| Formula | Space group | Case | Functional | Remark | Result | experimental value |
|---|---|---|---|---|---|---|
| monoclinic Lu$_2$TaNbO$_8$ | P2, #3 | [100] axis strained uniaxially by -0.75% | DFT-PBE | - | directionally averaged hole effective mass (harmonic mean) 1.976 m₀; ΔE vs. the undeformed cell 0.527 meV per atom; uniaxial stress (+ tensile, − compressive) -1.732 GPa | - |
| monoclinic Cd$_4$HfSnO$_8$ | P2/m, #10 | (010) in-plane biaxial strain of -0.5% | DFT-PBE | doubtful | directionally averaged hole effective mass (harmonic mean) 1.581 m₀ | - |
| rhombohedral CuBiF$_4$ | R$\bar{3}$m, #166 | - | DFT-PBE | doubtful | directionally averaged hole effective mass (harmonic mean) 7.173 m₀ | - |
| AgReS4 | I41/amd | - | DFT-PBEsol | - | directionally averaged hole effective mass (harmonic mean) 1.748 m₀ | - |
| monoclinic In$_4$Ga$_3$AlN$_8$ | Pm, #6 | (001) in-plane biaxial strain of +1% | DFT-PBE | - | directionally averaged hole effective mass (harmonic mean) 0.223 m₀; ΔE vs. the undeformed cell 1.944 meV per atom; mean in-plane stress (negative in compression) 2.376 GPa | - |
| InGaAl2O6 | R3 | (0001) biaxial strain, ε_∥ = +2.4%, ε_⊥ = 0 | WC | - | directionally averaged hole effective mass (harmonic mean) 2.232 m₀ | - |
| wurtzite beryllium monosulfide | - | - | TPSS | - | directionally averaged hole effective mass (harmonic mean) 0.596 m₀ | - |
| SiO2 | P6422 | - | DFT-PBE | doubtful | directionally averaged hole effective mass (harmonic mean) 2.983 m₀ | - |
| WMoTe4 | Pmmn | +1.5% uniaxial strain along [001], other dimensions held | rVV10 | - | directionally averaged hole effective mass (harmonic mean) 1.361 m₀; ΔE vs. the undeformed cell 2.123 meV per atom; uniaxial stress (+ tensile, − compressive) 1.683 GPa | - |
| monoclinic MgCd$_3$S$_3$Se | Pm, #6 | same cell size and shape as MgZn$_3$S$_3$Se | DFT-PBE | - | directionally averaged hole effective mass (harmonic mean) 0.435 m₀ | - |
| layered Li$_2$MnO$_3$ | - | - | WC | - | directionally averaged hole effective mass (harmonic mean) 3.221 m₀; largest local magnetic moment (spin contribution) 2.316 μ_B | ordered moment = 2.296 μB (single crystal, for Mn, 10 K, single-crystal neutron diffraction) |
| rhombohedral rubidium germanium triiodide | - | - | mBJ | - | directionally averaged hole effective mass (harmonic mean) 0.164 m₀ | - |
| tetragonal Pb$_2$SSe | P4/nmm, #129 | - | rev-vdW-DF2 | - | directionally averaged hole effective mass (harmonic mean) 0.129 m₀ | - |
| orthorhombic Pb$_3$SnTi$_2$O$_9$ | Cmmm, #65 | - | DFT-PBEsol | doubtful | directionally averaged hole effective mass (harmonic mean) 0.490 m₀ | - |
| cubic trigermanium tetranitride | I$\bar{4}$3d, #220 | [110] axis strained uniaxially by -2.4% | DFT-PBEsol | doubtful | directionally averaged hole effective mass (harmonic mean) 1.524 m₀ | - |
| AgBiSbCl | R3m | at 1 GPa | PBE+D3(BJ) | doubtful | directionally averaged hole effective mass (harmonic mean) 0.198 m₀ | - |
| GeSiO4 | P21/c | +2.25% uniaxial strain along [001], other dimensions held | PBE+D3 | - | directionally averaged hole effective mass (harmonic mean) 1.361 m₀ | - |
| bismuth sulphide | - | two-dimensional crystal, both in-plane lattice constants changed by +1% | WC | - | directionally averaged hole effective mass (harmonic mean) 0.994 m₀ | - |
| tetragonal Pb$_2$HfTiO$_6$ | P4/mmm, #123 | - | DFT-PBE | doubtful | directionally averaged hole effective mass (harmonic mean) 0.448 m₀ | - |
| tetragonal GeSi$_2$ | I$\bar{4}$m2, #119 | - | GFN1-xTB (tight binding) | - | directionally averaged hole effective mass (harmonic mean) 0.245 m₀ | - |
| orthorhombic Zr$_2$SiGeO$_8$ | Pmmm, #47 | (010) in-plane biaxial strain of -1.5% | DFT-PBEsol | - | directionally averaged hole effective mass (harmonic mean) 2.322 m₀; ΔE vs. the undeformed cell 9.380 meV per atom; mean in-plane stress (negative in compression) -9.363 GPa | - |
| monoclinic SnGe$_3$Si$_2$N$_8$ | Pm, #6 | - | WC | doubtful | directionally averaged hole effective mass (harmonic mean) 1.739 m₀ | - |
| tetragonal Sc$_8$AlInN$_{10}$ | P4/m, #83 | +3% [110]/[001] shear strain | DFT-PBEsol | - | directionally averaged hole effective mass (harmonic mean) 0.410 m₀; ΔE vs. the undeformed cell 5.085 meV per atom; shearing stress 4.892 GPa | - |
| trigonal ScGe$_2$SbTe$_5$ | P3m1, #156 | - | DFT-r2SCAN | - | directionally averaged hole effective mass (harmonic mean) 0.088 m₀ | - |